First-principles data

formula  symmetry  case  functional  remark  theoretical bandgap [eV]  measured
Ruddlesden–Popper Sr<sub>3</sub>Ti<sub>2</sub>O<sub>7</sub>  -  (100) plane strained biaxially by +0.75%  rSCAN  -  2.35  unstrained Sr3Ti2O7 (layered perovskite, I4/mmm): band gap 3.2 eV
NaGaCl<sub>3</sub>Br  #8  -3.6% [010] uniaxial strain, lateral dimensions fixed  PBE0  -  6.05  -
Nb<sub>4</sub>CdGaC<sub>2</sub>  #187  at the lattice parameters of Nb<sub>4</sub>InGaC<sub>2</sub>  AM05  -  0.00  -
Rh<sub>3</sub>VAs<sub>4</sub>  #6  -  PBEsol  -  0.00  -
TaW<sub>5</sub>Nb  #42  -  HSE06  -  0.00  -
ZrRhGa  #194  -  r2SCAN+SOC  -  0.00  -
BaPbTa<sub>2</sub>Se<sub>6</sub>  #123  -  HSE06  -  0.00  -
C<sub>19</sub>H<sub>15</sub>NO<sub>6</sub>S<sub>4</sub>  #2  under 0.5 GPa pressure  DSH  -  2.56  -
TaMo<sub>2</sub>S<sub>4</sub>  #12  -  r2SCAN  -  0.00  -
ordered Ge<sub>0.75</sub>Sn<sub>0.25</sub>C  #6  -  r2SCAN  -  0.00  -
CsNa2Sb  R-3m  -  HSE06  -  0.85  -
ZnCd2HgS4  I-42m  -  MN15  -  3.10  -
Y<sub>3</sub>Pd<sub>2</sub>Al<sub>7</sub>  #166  +1% [0001] uniaxial strain  PBEsol  -  0.00  -
YGe<sub>2</sub>  #141  (001) plane strained biaxially by -1%  SCAN+rVV10  -  0.00  unstrained YGe2 (Cc (tetragonal), I41/amd): band gap 0 eV (a metal, no gap)
ordered Al<sub>3</sub>Te<sub>3.5</sub>Se<sub>0.5</sub>  #6  -  BEEF-vdW  -  0.00  -
Ti<sub>2</sub>CoNi  #139  at the lattice parameters of Ti<sub>2</sub>CoAl  HSE06  -  0.00  -
BiNi2GaO6  R3  -1.2% biaxial strain in the (11-20) plane  HSE06  -  1.07  -
KAu<sub>2</sub>As  #63  -  SCAN  -  0.77  -
ordered Cu<sub>2</sub>CdSn<sub>0.5</sub>Si<sub>0.5</sub>SSe<sub>3</sub>  #8  +3% [001] uniaxial strain  PBEsol  doubtful: the gap is so narrow that the bands may be crossed or inverted  0.05  -
Al2TiO5  Pnnm  at 5 GPa  PBEsol  -  3.74  -
K<sub>2</sub>MnGeF<sub>6</sub>  #148  (0001) plane strained biaxially by -1%  r2SCAN  -  2.78  -
Co<sub>3</sub>Pd<sub>5</sub>  #123  -  PBEsol+SOC  -  0.00  -
UNi<sub>2</sub>P<sub>2</sub>O<sub>10</sub>  #2  -  PBEsol  -  0.73  -
MnNi2InN  P4/mmm  -  BLYP  -  0.00  -
Mn<sub>2</sub>Pd<sub>4</sub>InSn  #166  ferromagnetically ordered  vdW-DF-cx  -  0.00  -
IrSn<sub>2</sub>  #12  -  PBEsol  -  0.00  IrSn2 (Fm-3m): band gap 0 eV (a metal, no gap)
Pt<sub>2</sub>Cu<sub>3</sub>  #166  at the lattice parameters of Co<sub>2</sub>Cu<sub>3</sub>  HSE06  -  0.00  -
GeGaBiSe  #156  -  revPBE0  -  1.15  -
TaIr<sub>5</sub>  #12  at the lattice parameters of TaPt<sub>5</sub>  HSE06  -  0.00  -
La<sub>2</sub>MnAlO<sub>6</sub>  #123  -  HSE06  doubtful: the run may have ended in a false, metastable or unconverged electronic or spin state  0.00  -
wadsleyite (magnesium orthosilicate)  #74  under 5 GPa pressure  PBEsol  -  4.77  Mg2SiO4 (forsterite, Pnma) at ambient pressure: band gap 7.8 eV
ordered RuGe<sub>0.5</sub>Si<sub>0.5</sub>  #4  (010) plane strained biaxially by +1.2%  HSE06@PBE  doubtful  0.17  unstrained RuGe0.5Si0.5 (alloy, P213): band gap 0.2 eV (electrical transport)